Computed values

1. ordered FeGe0.5Si0.5 (space group No. 187), +3% biaxial strain parallel to (0001): AM05 density of states within about 0.4 eV of the Fermi energy 0.899 states/eV per atom, spin polarisation near the Fermi level -57.57 %, maximum local spin moment 1.127 Bohr magnetons
2. AlGa2InO6 (space group No. 8), [010] axis strained uniaxially by +1%: DFT (PBEsol) hole effective mass (harmonic mean over directions) 2.796 m_e, strain energy 0.836 meV/atom, uniaxial stress (tension positive) 2.432 GPa
3. OsNbLi2O6 (space group No. 146), -1.2% biaxial strain parallel to (0001): DFT-LDA a-axis lattice constant 5.006 angstrom, lattice constant c 13.63 angstrom, ρ 6.620 g cm⁻³, avg. NN distance rNN 1.927 angstrom, shortest Li–neighbor distance in the first coordination shell 1.969 angstrom, maximum first-shell bond length around lithium 1.975 angstrom
4. Sn3Ag (space group No. 187): DFT (PBE) min. optical phonon freq. at Γ (imag. as negative) 24.51 1/cm
5. ZrN (space group No. 216): DFT-LDA computed band gap 0.00 eV [experiment: ZrN (NaCl type, Fm-3m): band gap 0 eV (a metal, no gap)]
6. SnBaF4 (space group No. 129), [110] axis strained uniaxially by +3%: PBE+D3(BJ) a-axis lattice constant 4.442 angstrom, lattice constant c 10.74 angstrom, ρ 5.207 g cm⁻³, avg. NN distance rNN 2.346 angstrom, shortest F–neighbor distance in the first coordination shell 2.087 angstrom, maximum first-shell bond length around fluorine 2.644 angstrom [experiment: unstrained SnBaF4 (tetragonal, P4/nmm): a = 4.356, c = 11.289 Å, density 5.15 g/cm³ (X-ray density)]
7. CoRhFe2 (space group No. 65): DFT (PBE) magnetization M 2.14 μB per atom
8. FeB (space group No. 62): DFT (PBEsol) density of states within about 0.2 eV of the Fermi energy 0.793 states/eV per atom, spin polarisation near the Fermi level -77.56 %, maximum local spin moment 1.161 Bohr magnetons [experiment: ordered moment 1.1 μB (for Fe, 4 K, magnetisation)]
9. ordered Cd0.5Hg0.5Br2 (space group No. 115): PBE+D3(BJ) me* 0.29 m_e
10. SnBiSbTe4, sheet: DFT (PBE) ionisation energy 5.13 eV
11. ordered Zr0.5Ti0.5O2 (space group No. 11), -0.75% biaxial strain parallel to (100): DFT (PBE) maximum first-shell bond length around oxygen 2.173 angstrom, lattice strain Δd/d0 of the (100) planes 0.402 %
12. orthorhombic MgGeN2, -2.25% (001) biaxial strain, out-of-plane dimension fixed: DFT (PBE) (remark: without LO-TO splitting) highest Γ-point phonon frequency 778 1/cm
13. WC-type NbN (space group P-6m2), at 12 GPa: AM05 (remark: doubtful) in-plane Drude plasma frequency 1.892 eV [experiment: NbN (Fm-3m): plasma energy 9.15 eV (film, Drude-Lorentz fit to a published dielectric function)]
14. Sc3C2Cl (space group No. 164): rSCAN me* 0.41 m_e
15. Na4Au2CSe (space group Amm2): PET-OMAD-S (machine-learned potential) enthalpy of formation -0.10 eV/atom
16. Na3SbSeS3 (space group No. 160), -2.25% biaxial strain parallel to (0001): r2SCAN meta-GGA hole effective mass (harmonic mean over directions) 0.935 m_e, strain energy 3.255 meV/atom, half-trace of the in-plane stress tensor (compression negative) -1.004 GPa
17. Be3Zn3S4Se2 (space group Cm), +1% uniaxial strain along [001], other dimensions held: HSE06@PBE computed band gap 3.88 eV
18. ordered WS1.75Se0.25 (space group No. 156), [1-100] axis strained uniaxially by +0.8%: PBE+D3(BJ) average lateral strain -0.130 %
19. CdSnO2 (space group No. 39), constrained to the SnGeO2 lattice: rev-vdW-DF2 me* 0.82 m_e
20. GaAlP2 (space group P-4m2): PET-OMAD-S (machine-learned potential) V/N 20.3 Å3/atom
21. ordered Ge0.5Si0.5O2 (space group No. 31): DFT (PBEsol) enthalpy of formation -2.28 eV/atom
22. TiZr2HfN4 (space group No. 25), +1% biaxial strain parallel to (001): DFT (PBEsol) V/N 11.3 Å3/atom
23. LaTm (space group No. 187), +1.12% shear deformation between [1-100] and [11-20]: DFT (PBE) magnetization M 0.56 μB per atom
24. RbGeI3 (space group Pm-3m), on the lattice of CsGeI3: DFT (PBEsol) (remark: doubtful: the gap is so narrow that the bands may be inverted) hole effective mass (harmonic mean over directions) 0.028 m_e
25. Al3Ga3In2N8 (space group No. 6), -1% biaxial strain parallel to (100): DFT-LDA me* 0.20 m_e
26. ZrSi3O8 (space group Fmm2): DFT (PBEsol) (remark: doubtful) hole effective mass (harmonic mean over directions) 1.984 m_e
27. Ga2AlPSb2 (space group P3m1): DFT (PBEsol) density of states within about 0.2 eV of the Fermi energy 0.051 states/eV per atom
28. Cu2AsCl (space group No. 156): HSEsol computed band gap 0.00 eV
29. TiMnCo (space group Imma): DFT (PBEsol) magnetization M 0.22 μB per atom
30. Sc2InBN4 (space group No. 8), +0.75% biaxial strain parallel to (010): DFT (PBEsol) a-axis lattice constant 11.48 angstrom, lattice parameter b 3.403 angstrom, lattice constant c 5.780 angstrom, ρ 4.544 g cm⁻³, avg. NN distance rNN 1.834 angstrom, shortest Sc–neighbor distance in the first coordination shell 2.015 angstrom
31. Ti2HfBa3O9 (space group No. 38): revPBE (remark: doubtful: it includes the strain energy of another functional's geometry) enthalpy of formation -2.94 eV/atom
32. AgLi2Sb (space group No. 225): PET-MAD-S 1.6 (machine-learned potential) (remark: without LO-TO splitting) highest Γ-point phonon frequency 315 1/cm